DFT results

When La2MgSiO6 [R-3] is calculated with r2SCAN, the calculated energy gap is 4.45 eV.
We ran DD-r2SCANH with spin-orbit coupling on InP6N11 [C2/m] and found that its calculated energy gap is 3.80 eV.
When Ta2Nb3Re5 [P4/mmm] is calculated with r2SCAN, the calculated energy gap is 0.00 eV.
When La2MgHfO6 [P21/c] is calculated with HSE06, the calculated energy gap is 6.18 eV.
We ran HSE06 on Li32Hf16AsN31 [P3m1] and found that its calculated energy gap is 2.48 eV.
We ran DD-r2SCANH with spin-orbit coupling on Si39BC39As [P1] and found that its calculated energy gap is 3.17 eV.
When NaCuNb2S4 [P3m1] is calculated with HSE06, the calculated energy gap is 0.66 eV.
We ran HSE06+D3 on Cd2GeS4 [I-4] and found that its calculated energy gap is 2.90 eV.
We ran HSE06 on Ag2Al2SeS3 [C2] and found that its calculated energy gap is 2.95 eV.
When RaCd2As2 [P-3m1] is calculated with HSE06, the calculated energy gap is 0.71 eV.
We ran HSE06 on PbGa8Ti7O28 [P1] and found that its calculated energy gap is 4.14 eV.
We ran HSE06 on ordered BeSn0.5Ge0.5P2 [I-4] and found that its calculated energy gap is 1.62 eV.
When α-NaFeO2-type SrHfN2 [R-3m] is calculated with HSE06, the calculated energy gap is 1.19 eV.
When ordered NaIn0.5Ga0.5Ge2N4 [Pc] is calculated with r2SCAN+rVV10, the calculated energy gap is 1.97 eV.
We ran HSE06 on Cs2GeTeSe2 [C2/m] and found that its calculated energy gap is 1.63 eV.
When ordered CdGe0.5Si0.5P2 [I-4] is calculated with G0W0 with spin-orbit coupling, the calculated energy gap is 2.15 eV.
When La3N4H3 [I4mm] is calculated with r2SCAN, the calculated energy gap is 1.18 eV.
When HfGa2Al [I4/mmm] is calculated with r2SCAN, the calculated energy gap is 0.00 eV.
We ran HSE06 on LaInSe [P4/nmm] and found that its calculated energy gap is 0.00 eV.
We ran r2SCAN+rVV10 on orthorhombic germanium selenide and found that its calculated energy gap is 1.03 eV. In the lab, GeSe (Pnma) shows a band gap of 1.0 eV (single crystal, optical absorption).
We ran DD-r2SCANH with spin-orbit coupling on Hg2ZnBeS4 [I-4] and found that its calculated energy gap is 2.31 eV.
We ran HSE06 on ZrTi4WO13 [C2/m] and found that its calculated energy gap is 3.03 eV.
When LiLaNd3AlO8 [Amm2] is calculated with GW (G₀W₀@r2SCAN) (remark: 4f levels left out), the calculated energy gap is 4.46 eV.
We ran GW (G₀W₀@r2SCAN) on KZnP [P63/mmc] (start: r²SCAN) and found that its calculated energy gap is 1.90 eV.
We ran HSE06 on GdCuGe24Si32P5H [P1] and found that its calculated energy gap is 0.45 eV.
We ran QSGW on BeAl2O4 (beryllium aluminate) [Imma] and found that its calculated energy gap is 9.68 eV. As measured, BeAl2O4 (Pnma) has a band gap of 9.0 eV (approximate value).
We ran r2SCAN+rVV10 on Sc8Co2Ru [C2/m] and found that its calculated energy gap is 0.00 eV.
We ran HSE06 on ZnBe3Te4 [Pmn21] and found that its calculated energy gap is 2.59 eV.
When Ho2Ni2Pb [Cmmm] is calculated with r2SCAN (remark: 4f levels left out), the calculated energy gap is 0.00 eV.
We ran r2SCAN on La2Si [I4/mcm] and found that its calculated energy gap is 0.00 eV.
When CdSnAs4 [Pnma] is calculated with HSE06, the calculated energy gap is 0.07 eV.
We ran r2SCAN+rVV10 on RbIn9As8Te2 [R3m] and found that its calculated energy gap is 0.00 eV.